First-principles data

HfAl2Ga6 (P6/mmm); r2SCAN; volume: 17 A^3/atom
B2S2O9 (C2, monoclinic); r2SCAN+D3(BJ); volume: 10 A^3/atom
NbNi (P4/mmm, tetragonal); MACE-MPA-0 (machine-learned potential); volume: 14 A^3/atom
RhGa2 (P4/mmm, tetragonal); PBEsol; volume: 17 A^3/atom
ZnN3 (P21/c, monoclinic); r2SCAN+D3(BJ); volume: 13 A^3/atom
elemental silicon (Si) (P42/mnm, tetragonal); HSE06; volume: 23 A^3/atom; vs observed: Si (Fd-3m): volume 20.02 Å³/atom (298 K, diffraction)
Sr4Ga6O12S (I-43m); r2SCAN; volume: 19 A^3/atom
Pb3GeO (Pm-3m); PBEsol; volume: 24 A^3/atom
Ru3Ge (P63/mmc, hexagonal); r2SCAN+rVV10; volume: 14 A^3/atom
plutonium antimonide (PuSb) (Fm-3m, cubic), +1.5% biaxial strain in the (001) plane; mBEEF; volume: 31 A^3/atom; vs observed: unstrained PuSb (Fm-3m): volume 30.39 Å³/atom (diffraction)
Pb4SSe3 (R-3m, rhombohedral); PET-MAD-S 1.6 (machine-learned potential); volume: 29 A^3/atom
Sr2AuHg3 (Imm2, orthorhombic); PBEsol; volume: 27 A^3/atom
ScB2YN4 (Pmm2, orthorhombic); HSE06; volume: 10 A^3/atom
Al3PAs2 (I-4m2, tetragonal); LDA; volume: 22 A^3/atom
C8H20AuF6N4P (C2/m, monoclinic), at 1 GPa; rVV10; volume: 9 A^3/atom; vs observed: C8H20AuF6N4P (C2/m) at ambient pressure: volume 9.40 Å³/atom (90 K, diffraction)
CrB-type scandium monosilicide, +1% biaxial strain in the (100) plane; r2SCAN; volume: 18 A^3/atom